Computed values

At the PBEsol level, antiperovskite Ca₃PbO shows a cell volume per atom of 22.2 Å^3/atom. Measurements on it find a volume of 22.77 Å³/atom (diffraction). According to LDA, a sheet of Sc3SbSe6 has a theoretical direct band gap of 1.079 eV. At the vdW-DF-cx level, GaAlSb₂ (P3m1, #156) (remark: doubtful: it includes the strain energy of another functional's geometry) shows an enthalpy of formation of -0.10 eV atom⁻¹. According to rev-vdW-DF2, CuGe₂SnO₅ (P3m1, #156) (+1.5% biaxial strain in the (0001) plane) has a cell volume per atom of 14.9 Å^3/atom. At the rev-vdW-DF2 level, SnZnS2 (R3m) (+2.4% biaxial strain in the (0001) plane) shows a cell volume per atom of 25.5 Å^3/atom. At the SevenNet-l3i5 (machine-learned potential) level, TiPtSi (Pnma, #62) shows a bulk modulus of 188 GPa. At the PET-OMat-S (machine-learned potential) level, Ti₂Nb₃VN₆ (P3m1, #156) (+3% biaxial strain in the (0001) plane, other dimensions held) shows a strain energy of 27.51 meV atom⁻¹ and an average in-plane normal stress (+ tensile, − compressive) of 13.37 GPa. At the LDA level, a 2D sheet of MoSeS (remark: doubtful) shows an ionization energy of 5.53 eV. At the PBEsol level, ZrTi₃O₈ (Cm, #8) shows a minimum first-shell distance around O of 1.892 Å and a maximum distance from O to its first-shell neighbors of 2.167 Å. According to HSE06, Zn₅Se₄Te (I4̄m2, #119) has a theoretical energy band gap of 2.08 eV. At the r2SCAN level, HgZnS₂ (P6₃mc, #186) (at 3 GPa) shows a ΔV/V of -4.128 %. At the PBE level, wurtzite ZnSe (P63mc) shows a cell volume per atom of 23.7 Å^3/atom. In experiments on ZnSe (P63mc), the volume is 22.39 Å³/atom (diffraction).